Simulation summary

tetragonal Al₃Ag [P4/mmm] was studied in DFT (PBEsol), where its B0 equals 93 GPa. Within DFT (PBEsol), orthorhombic thallium iodide [Cmcm] is found to have a G_VRH of 8.10 GPa, a Young's modulus (Voigt–Reuss–Hill average) of 21.14 GPa, a Voigt-Reuss-Hill Poisson ratio ν_VRH of 0.306, a polycrystalline longitudinal sound velocity of 1.971 km s⁻¹ and a shear sound speed (polycrystalline) of 1.042 km s⁻¹. Within DFT (PBEsol), tetragonal Sr₂TeO [P4/mmm] is found to have a B0 of 45 GPa. Within DFT (PBE), monoclinic CuAl₅ [P2/m] is found to have a near-Fermi-level density of states (DOS, window half-width ≈ 0.2 eV) of 0.382 states/eV per atom. NaCl-type magnesium selenide was studied in PET-OMAD-S (machine-learned potential), where its B0 equals 63 GPa. Experimentally, it has a bulk modulus of 62.8 GPa (powder, energy-dispersive X-ray diffraction under pressure). Within DFT (PBEsol), D022 niobium trialuminide (remark: doubtful) is found to have an e-ph resistivity at 300 K (I ∥ ab) of 22.31 μΩ cm, a phonon resistivity ρph parallel to c at T = 300 K of 19.32 μΩ cm, an e-ph coupling constant of 0.066 and an electron mean free path at 300 K of 43.74 nm. delafossite copper aluminum oxide [R3̄m] (+0.5% biaxial strain in the (0001) plane) was studied in PET-OMAD-S (machine-learned potential), where its cell volume per atom equals 10 A^3/atom. Experiment gives unstrained CuAlO2 (R-3m) a volume of 10.04 Å³/atom (diffraction). Within DFT (PBEsol), rhombohedral sodium titanium disulfide [R3̄m] (remark: without LO-TO splitting) is found to have an ω_max(Γ) of 397 cm-1. WGe [P-6m2] was studied in DFT (PBEsol), where its crystallographic density Dx equals 13.65 g/cm3, its average nearest-neighbor distance ⟨dNN⟩ equals 2.562 Å, its lattice parameter along the a axis equals 3.171 Å, its lattice parameter c equals 3.584 Å and its average nearest-neighbor distance at the 6-coordinate Ge site equals 2.562 Å. Within DFT (PBEsol), cubic YPtAs [F4̄3m] is found to have a cell volume per atom of 21 A^3/atom. Within PW91, cubic beryllium telluride [F4̄3m] (+2% uniaxial strain along [111]) is found to have a me* of 0.38 m_0. Within DFT (PBE), tetragonal Ga₂SbP [P4̄m2] is found to have a cell volume per atom of 25 A^3/atom.